Simulation summary

Calculations on GdBi₂O₄Cl (space group P4/mmm, no. 123) with GGA-PBEsol yield a largest on-site spin moment of 6.819 Bohr magnetons.
Calculations on KRhF₆ (space group R3̄, no. 148) with r²SCAN yield a largest on-site spin moment of 1.257 Bohr magnetons.
Calculations on CoPd₅ (space group Cmmm, no. 65) (↑↑↓) with LDA yield a largest on-site spin moment of 2.141 Bohr magnetons.
Calculations on FeB (space group Pnma) (spins up-up-down-down) with GGA-PBEsol yield a largest on-site spin moment of 1.011 Bohr magnetons, an energy relative to the FM-initialized state of 99.07 meV per Fe atom and a mean density of states in a window of roughly ±0.4 eV centred on EF of 1.111 states/eV per atom. As measured, FeB (Pnma) has an ordered moment of 1.1 μB (for Fe, 4 K, magnetisation).
With optB86b-vdW+U+SOC, we obtain for UNCl (uranium nitride chloride) (space group P4/nmm, no. 129) (uniaxial strain ∥ [001]: +1%) a largest on-site spin moment of 1.512 Bohr magnetons and a maximum magnitude of the site-projected orbital moment of 1.507 Bohr magnetons.
With revPBE0, we obtain for CaMnF₆ (space group P312, no. 149) a largest on-site spin moment of 2.890 Bohr magnetons and a relative total energy (R3̄ phase taken as zero) of 24.31 meV per atom.
Calculations on perovskite thallium manganese trifluoride (uniaxial strain ∥ [001]: -1%) with HSE yield a largest on-site spin moment of 4.618 Bohr magnetons. Experiment gives unstrained TlMnF3 (cubic perovskite, Pm-3m) an ordered moment of 4.9 μB (for Mn, 4.2 K, neutron diffraction).
With r2SCAN-L, we obtain for RuAg₂Cu₃ (space group P3m1, no. 156) (+1.2% (0001) biaxial strain) (remark: doubtful) a largest on-site spin moment of 0.928 Bohr magnetons.
Calculations on Li₂InNiF₈ (space group Cmmm, no. 65) with HSE yield a largest on-site spin moment of 0.904 Bohr magnetons.
With HSE, we obtain for CuMn2Se4 (space group Fd-3m) (spins parallel) a largest on-site spin moment of 3.911 Bohr magnetons.
Calculations on GdOH (space group R3̄m, no. 166) (+3% (0001) biaxial strain) with DD-r2SCANH yield a largest on-site spin moment of 6.802 Bohr magnetons.
Calculations on LaMnSbO₆ (space group P312, no. 149) (-1% (0001) biaxial strain) with PBEsol+U yield a largest on-site spin moment of 3.016 Bohr magnetons.
With r2SCAN+rVV10, we obtain for C₁₂H₂₄MnN₆O₂S₄ (space group P2₁/c, no. 14) (4 GPa) a largest on-site spin moment of 4.254 Bohr magnetons.
With HSE, we obtain for SrV₂MoO₈ (space group C2/m, no. 12) a largest on-site spin moment of 1.520 Bohr magnetons.
Calculations on Rb₃NiO₂ (space group P4₂/mnm, no. 136) with TASK yield a largest on-site spin moment of 0.918 Bohr magnetons.
Calculations on KLiMnCl₆ (space group P312, no. 149) with HISS yield a largest on-site spin moment of 3.335 Bohr magnetons.
Calculations on defect chalcopyrite manganese selenogallate (↑↓↑↓ spin order) with HSE yield a largest on-site spin moment of 4.437 Bohr magnetons and an energy difference ΔE with respect to the FM-initialised solution of -1.728 meV per Mn atom. Experimentally, MnGa2Se4 (I-4) has an ordered moment of 4.8 μB (for Mn, neutron powder diffraction at 4.2 and 3 K).
With PBEsol+U+SOC, we obtain for RbFeO6I (space group P312) a largest on-site spin moment of 3.706 Bohr magnetons and a maximum magnitude of the site-projected orbital moment of 0.014 Bohr magnetons.
With HSE, we obtain for MoGeO4 (space group Pmmm) a largest on-site spin moment of 1.202 Bohr magnetons.
Calculations on Zr2FeAl3 (space group P63/mmc) with HSE (remark: not the ground state; doubtful) yield a largest on-site spin moment of 3.194 Bohr magnetons.
With GGA-PBEsol, we obtain for Lu₃FeO₆ (space group Cmc2₁, no. 36) (using the La₃FeO₆ cell parameters) a largest on-site spin moment of 3.825 Bohr magnetons and a median photon energy of the optical transitions of 7.057 eV.
With LDA, we obtain for SrMnCl₄ (space group P2/m, no. 10) (using the CaMnCl₄ cell parameters) a largest on-site spin moment of 4.394 Bohr magnetons.
With r²SCAN, we obtain for Fe₄Pt (space group I4/m, no. 87) (↑↑↓) a largest on-site spin moment of 3.012 Bohr magnetons.
Calculations on KMnCl3 (space group Pm-3m) (-1% biaxial strain in the (111) plane) with r2SCAN+rVV10 yield a largest on-site spin moment of 4.451 Bohr magnetons, an E_strained − E_unstrained of 1.047 meV per atom and an average in-plane normal stress (+ tensile, − compressive) of -0.692 GPa. As measured, unstrained KMnCl3 (β, Pnma) has an ordered moment of 3.78 μB (for Mn, spiral magnetic structure).